DFT results

TaW₂Mo₈ (C2/m); HSE06; formation energy -0.06 eV/atom
LiSc₂BiO₆ (R3), -0.75% equibiaxial strain in (0001); r2SCAN+rVV10+SOC; energy relative to the unstrained cell 1.119 meV/atom; mean in-plane stress, positive in tension -2.066 GPa
Mg₂Zn₃S₅ (I4̄m2), lattice fixed to that of Mg₂Cd₃S₅; HSE06; mean distance to the nearest neighbour 2.494 Å; mean distance from the Zn site to its 4 nearest neighbours 2.479 Å
HfVBr₆ (P3̄1m), ++− spin pattern; r2SCAN+D3(BJ); net magnetic moment 0.12 μB/atom
sphalerite-type CdSe, +0.75% uniaxial strain parallel to [111]; GGA-PBEsol; theoretical band gap 0.46 eV; vs observed: unstrained CdSe (sphalerite, F-43m): band gap 1.7 eV (300 K, direct)
Pt₂CoAl₄ (P4/mmm); HISS; net magnetic moment 0.23 μB/atom
Na₃MoO₄ (I4̄2m), lattice fixed to that of Na₃CrO₄; GGA-PBEsol; net magnetic moment 0.12 μB/atom
Nb₂PdTe₄ (C2/m); GGA-PBEsol (remark: without LO-TO splitting); highest zone-center phonon frequency 247 cm-1
Co₇Ni₅ (Pmm2), +2% uniaxial strain parallel to [001]; EAM (force field); energy relative to the unstrained cell 1.506 meV/atom; uniaxial stress, positive in tension 2.202 GPa
AuSn4 (I41/a); SCAN+rVV10 (remark: doubtful: it includes the strain energy of another functional's geometry); formation energy 0.00 eV/atom; vs observed: AuSn4 (η, Aea2): formation enthalpy -38.7 kJ/mol (273 K)
V3MnGa2C2 (P-3m1), P-3m1 order with 17% unlike pairs; GGA-PBEsol; net magnetic moment 0.22 μB/atom
Sr₂Al₂Se₅ (Ima2); PET-OMAD-S (machine-learned potential); lowest optical phonon at the zone centre (negative if imaginary) 49.13 cm⁻¹
Na₂MnSnTe₄ (P4̄); r²SCAN (remark: doubtful: it relaxed to a cell whose proportions differ from the given one's by over 8%); largest spin moment on one atom 4.347 μB; median energy of the optical transitions 4.390 eV
TaCoRh₆ (P4/mmm); GGA-PBEsol; density 12.95 g/cm³; mean distance to the nearest neighbour 2.658 Å; lattice constant a 5.387 Å; lattice constant c 3.788 Å; mean distance from the Co site to its 12 nearest neighbours 2.669 Å
WMo₆ (C2/m), -0.8% equibiaxial strain in (001); EAM (force field); volume 15.6 Å³/atom
TiMo5Al2 (P-4m2); r²SCAN; formation energy -0.29 eV/atom
Ba3V2O6 (I4/mmm); GGA-PBEsol; density of states within about 0.4 eV of the Fermi level 0.458 states/eV per atom; spin polarisation near the Fermi level 60.17 %
TaVNi12Ga2 (I4/mmm); r²SCAN; formation energy -0.31 eV/atom
Nb₂BiO₆ (C2/m); HSE06; theoretical band gap 0.00 eV
TaPd (P4/nmm); HSE06; formation energy -0.50 eV/atom
Ba₂NiO₂F₂ (I4/mmm); GGA-PBEsol; net magnetic moment 0.16 μB/atom
Mg2LaBiO6 (R3), R3 order with 25% unlike pairs; r2SCAN+rVV10; theoretical band gap 2.20 eV
Sr₂La₂NiW₂O₁₂ (R3̄m), P = 20 GPa; TASK; largest spin moment on one atom 1.632 μB; vs observed: Sr2La2NiW2O12 (R-3) at ambient pressure: ordered moment 1.84 μB (for Ni, 1.7 K, neutron powder diffraction)
CsKGe2As2 (P3m1); LDA; theoretical band gap 0.25 eV
ScCu3O6 (Cmmm); SevenNet-0 (machine-learned potential); formation energy -1.21 eV/atom
MgZrSe₂ (P6₃/mmc); MACE-MPA-0+D3(BJ) (machine-learned potential); bulk modulus 102 GPa
SrCuInS₃ (Cmcm); LDA (remark: doubtful: it includes the strain energy of another functional's geometry); formation energy -1.17 eV/atom
TiTaNbMo₆ (P312), -1.5% equibiaxial strain in (0001); r²SCAN; density of states within about 0.2 eV of the Fermi level 0.609 states/eV per atom; energy relative to the unstrained cell 6.764 meV/atom; mean in-plane stress, positive in tension -4.349 GPa
MgBeSnPbAs₄ (C2); GW (G0W0 from r2SCAN) (remark: doubtful); theoretical smallest direct gap 0.571 eV
Li₂PdAl (F4̄3m); GGA-PBEsol (remark: doubtful); density of states within about 0.2 eV of the Fermi level 0.366 states/eV per atom; mean Fermi velocity 8.544 10⁵ m/s
NiSn4 (P3121); rev-vdW-DF2; density of states within about 0.4 eV of the Fermi level 0.452 states/eV per atom
CsAlS₂ (C2/c), -2.25% uniaxial strain parallel to [010]; HSE06; volume 31.5 Å³/atom